DFT results

| Formula | Space group | System | experiment | Theory | Remark | Result |
|---|---|---|---|---|---|---|
| Sc3RuC4 | Immm | axes a < b < c | a = 3.311, b = 4.489, c = 12.385 Å (293 K, diffraction, on the paper's own axes) | r²SCAN | the lattice has imaginary phonons at 295 K in one or more functionals | lattice constant a 3.314 Å; lattice constant b 4.492 Å; lattice constant c 12.365 Å |
| Lu-doped layered hexagonal GaN (25% of cation sites, layers held flat) | - | cell and ions relaxed to zero stress, single Ga36Lu12N48 SQS cell | - | r²SCAN | not checked against measurements | lattice constant a 3.459 Å; lattice constant c 4.714 Å |
| wurtzite AlN with Mg on 16.7% of the cation sites and Ta on 8.33% of the cation sites | - | (0001) film at -2% biaxial strain, one quasi-random Al36Mg8Ta4N48 cell | - | LDA | not checked against measurements | lattice constant a 3.100 Å; lattice constant c 5.067 Å |
| polar orthorhombic (Pca21) Hf0.5Zr0.5O2 with Ge on 6.25% of the cation sites | - | (001) film at +1% biaxial strain, one quasi-random Hf15Zr15Ge2O64 cell | - | r2SCAN+rVV10 | not checked against measurements | lattice constant a 5.330 Å; lattice constant b 5.068 Å; lattice constant c 5.023 Å |
| Lu-doped layered hexagonal AlN (16.7% of cation sites, layers held flat) | - | wz (0001) in-plane lattice, ε_∥ = +1%, 1 SQS, Al40Lu8N48 | - | r2SCAN+rVV10 | not checked against measurements | lattice constant a 3.239 Å; lattice constant c 4.507 Å |
| Cu1 Lu1 Sn1 | P63mc, No. 186 | - | a = 4.464, c = 7.09 Å (powder and single-crystal XRD) | r²SCAN | - | lattice constant a 4.457 Å; lattice constant c 7.114 Å |
| wurtzite GaN with 16.7% B on the cation sublattice | - | (0001) thin film under -1% biaxial strain, one quasirandom Ga40B8N48 supercell | - | r²SCAN | not checked against measurements | lattice constant a 3.046 Å; lattice constant c 5.076 Å |
| (Al, Ta) co-doped anatase TiO2 (2 Al_Ti + 2 Ta_Ti in 8 f.u.) | - | most stable of the configurations tested, unstressed, C222 space group, axes in the ideal anatase setting with a ≤ b | - | PBEsol | not checked against measurements | lattice constant a 3.763 Å; lattice constant b 3.763 Å; lattice constant c 9.639 Å; volume per formula unit 34.12 Å³ |
| La7 Rh3 | P63mc, No. 186 | - | a = 10.145, c = 6.434 Å (D10_2 type, X-ray diffraction) | r²SCAN | - | lattice constant a 10.104 Å; lattice constant c 6.659 Å |
| polar orthorhombic (Pca21) Hf0.5Zr0.5O2 | - | cell and ions relaxed to zero stress, single Hf16Zr16O64 SQS cell | - | r2SCAN+rVV10 | - | lattice constant a 5.250 Å; lattice constant b 5.040 Å; lattice constant c 5.063 Å |
| cuprostibite (dicopper antimonide) | - | - | a = 4, c = 6.103 Å (C38 type, tetragonal, X-ray diffraction) | r²SCAN | - | lattice constant a 4.0033 Å; lattice constant c 6.0457 Å |
| rocksalt Al0.75Sc0.25N co-doped with 4.17% Be on the cation sublattice and 4.17% O on the anion sublattice | - | cell and ions relaxed to zero stress, single Al34Sc12Be2N46O2 SQS cell | - | LDA | not checked against measurements | lattice constant a 4.133 Å |
| o-Hf0.5Zr0.5O2 (Pca2₁, polar) with 1.56% of O sites vacant and uncompensated | - | (001) thin film under -2% biaxial strain, one quasirandom Hf16Zr16O63 supercell | - | LDA | not checked against measurements | lattice constant a 5.093 Å; lattice constant b 4.897 Å; lattice constant c 5.079 Å |
| wurtzite GaN with 8.33% Gd on the cation sublattice | - | (0001) thin film under +3% biaxial strain, one quasirandom Ga44Gd4N48 supercell | - | r2SCAN+rVV10 | not checked against measurements | lattice constant a 3.332 Å; lattice constant c 5.122 Å |
| PtHg2 | P4/mmm | - | a = 4.68, c = 2.91 Å | r²SCAN | the lattice has imaginary phonons at 295 K in one or more functionals | lattice constant a 4.766 Å; lattice constant c 2.951 Å |
| B3-type Al0.83Sc0.17N with La at 8.33% cation-site occupancy | - | cell and ions relaxed to zero stress, single Al36Sc8La4N48 SQS cell | - | LDA | not checked against measurements | lattice constant a 4.509 Å |
| polar o-ZrO2 co-doped on the cation sublattice with Zn (3.12%) and Mo (3.12%) | - | cell and ions relaxed to zero stress, single Zr30ZnMoO64 SQS cell | - | r2SCAN+rVV10 | not checked against measurements | lattice constant a 5.269 Å; lattice constant b 5.052 Å; lattice constant c 5.078 Å |
| wurtzite AlN with 4.17% B on the cation sublattice | - | (0001) thin film under +2% biaxial strain, one quasirandom Al46B2N48 supercell | - | LDA | not checked against measurements | lattice constant a 3.128 Å; lattice constant c 4.848 Å |
| rutile-type TiO2 with 2 substitutional Ga on the Ti sublattice and 1 vacancy on the O sublattice per 8-formula-unit cell | - | lowest-energy site configuration examined, film of (001) orientation biaxially strained to +2%, P1 space group, axes as in ideal rutile with b ≥ a | - | PBEsol | not checked against measurements | lattice constant a 4.685 Å; lattice constant b 4.688 Å; lattice constant c 2.932 Å; volume per formula unit 32.18 Å³; largest deviation of a cell angle from 90° 1.9 degrees |
| polar o-ZrO2 co-doped on the cation sublattice with Ba (3.12%) and Nb (6.25%) | - | cell and ions relaxed to zero stress, single Zr29Nb2BaO64 SQS cell | - | LDA | not checked against measurements | lattice constant a 5.227 Å; lattice constant b 5.032 Å; lattice constant c 5.047 Å |
| anatase-type TiO2 doped with 1 Ti-site Lu and 1 O-site F per 8 formula units | - | lowest arrangement found, stress-free, space group Cmm2, the ideal anatase cell's axes a ≤ b | - | r2SCAN+rVV10 | not checked against measurements | lattice constant a 3.778 Å; lattice constant b 3.821 Å; lattice constant c 9.889 Å; volume per formula unit 35.69 Å³ |
| polar orthorhombic ZrO2 (space group 29) with a cation-site Ge fraction of 6.25% | - | (001) thin film under +1% biaxial strain, one quasirandom Zr30Ge2O64 supercell | - | PBEsol | not checked against measurements | lattice constant a 5.332 Å; lattice constant b 5.083 Å; lattice constant c 5.028 Å |
| polar o-Hf0.5Zr0.5O2 with 12.5% of the cations replaced by Dy and 3.12% of the O sites left vacant as compensation | - | cell and ions relaxed to zero stress, single Hf14Zr14Dy4O62 SQS cell | - | LDA | not checked against measurements | lattice constant a 5.199 Å; lattice constant b 5.038 Å; lattice constant c 5.079 Å |
| RP Sr4Zr3O10 | - | stress-free P21/c crystal, undistorted RP cell directions, a no longer than b | - | r2SCAN+rVV10 | the Ruddlesden-Popper cell can't hold tilts that may lower it | lattice constant a 4.107 Å; lattice constant b 4.107 Å; lattice constant c 29.092 Å; volume per formula unit 245.33 Å³ |